Simulation summary

Compound, Symmetry, Case, Method, Remark, Highest Γ-point phonon frequency [cm⁻¹], observed
GaS, -, "2D form, biaxial strain ε∥ = -1.5%", CHGNet 0.3.0 (machine-learned potential), without LO-TO splitting, 251, -
SnSi5, "P3m1, trigonal", -, PET-OMat-S (machine-learned potential), without LO-TO splitting, 477, -
GaAlP2, P3m1, -0.75% uniaxial strain along [11-20], DFT-PBE, without LO-TO splitting, 437, -
beta-Y2Si2O7, -, "[010] axis strained by +1.5%, remaining dimensions unchanged", MACE-MPA-0 (machine-learned potential), without LO-TO splitting, 1032, -
In5GaN6, "Pmm2, orthorhombic", -, DFT-r2SCAN, without LO-TO splitting, 628, -
C, -, "sheet, +2.4% uniaxial strain in its plane, at right angles to a shortest lattice vector", PET-OMAD-S (machine-learned potential), without LO-TO splitting, 1536, -
TaTiMo2, "P2/m, monoclinic", -, PET-MAD-S 1.6 (machine-learned potential), without LO-TO splitting, 249, -
ZrBeSi, P63/mmc, "-3% biaxial strain in the (11-20) plane, other dimensions held", DFT (LDA), without LO-TO splitting, 749, -
TaAs2, "C2/m, monoclinic", -, DFT-PBEsol, without LO-TO splitting, 281, "highest zone-centre phonon 286.3 cm⁻¹ (monoclinic, single crystal, 10 K, polarized Raman scattering)"
GeSi7, P-43m, -1% uniaxial strain along [111], Tersoff (force field), without LO-TO splitting, 535, -
Cd4PTe2Br, Pmm2, -, PET-OMat-S+D3(BJ) (machine-learned potential), without LO-TO splitting, 328, -
CaPb2Zr3O9, "P4mm, tetragonal", -, MACE-MPA-0+D3(BJ) (machine-learned potential), without LO-TO splitting, 791, -
VC, P-6m2, -2% biaxial strain in the (0001) plane, DFT-r2SCAN, without LO-TO splitting, 518, -
SbVC2, -, 2D form, optB88-vdW, without LO-TO splitting, 722, -
In2Ga2AlN5, Imm2, -, GFN1-xTB (tight binding), without LO-TO splitting, 504, -
B2 NiAl, Pm-3m, -, DFT-PBE, without LO-TO splitting, 290, -
HfGeO4, P-421m, +1.2% biaxial strain in the (001) plane, DFT-PBEsol, without LO-TO splitting, 789, -
Li2SbNbO6, "R-3, rhombohedral", "[0001] axis strained by +1.5%, remaining dimensions unchanged", DFT-PBE, without LO-TO splitting, 764, -
rhombohedral LaAlO3, "R-3c, rhombohedral", +1% biaxial strain parallel to (0001), DFT (LDA), without LO-TO splitting, 757, -
Mg2Bi, "P-6m2, hexagonal", -, DFT (LDA), without LO-TO splitting, 225, -
In2GaSb3, "P3m1, trigonal", -, PBE+D3, without LO-TO splitting, 212, -
rock-salt MgSe, "Fm-3m, cubic", -, DFT-PBE, without LO-TO splitting, 173, -
δ-TiN, -, -, GFN1-xTB (tight binding), without LO-TO splitting, 286, -
YTaO4, "C2/m, monoclinic", -, MACE-MPA-0+D3(BJ) (machine-learned potential), without LO-TO splitting, 821, "YTaO4 (C2/c): highest zone-centre phonon 825 cm⁻¹ (powder, Raman at room temperature)"
Al2NP, "P3m1, trigonal", -2% biaxial strain parallel to (0001), DFT-PBEsol, without LO-TO splitting, 645, -
Ni2InSb, "Fm-3m, cubic", -, MACE-MPA-0 (machine-learned potential), without LO-TO splitting, 141, -
Sn2ScIn, "Fm-3m, cubic", -, DFT-PBE, without LO-TO splitting, 100, -
PbLaScO4, "I4mm, tetragonal", -, SevenNet-0+D3(BJ) (machine-learned potential), without LO-TO splitting, 549, -
TaInPCl, -, "2D form, biaxial strain ε∥ = -1.5%", MACE-MPA-0 (machine-learned potential), without LO-TO splitting, 290, -
ordered Sc0.75Al0.25N, "C2/m, monoclinic", applied [100]–[010] shear of +6.75%, MACE-MPA-0 (machine-learned potential), without LO-TO splitting, 663, -
MgLi2, "Fd-3m, cubic", "(001) biaxial strain, ε∥ = +2%, ε⊥ = 0", DFT-PBEsol, without LO-TO splitting, 475, -
NbWS4, -, "2D form, biaxial strain ε∥ = +0.8%", MACE-MPA-0 (machine-learned potential), without LO-TO splitting, 378, -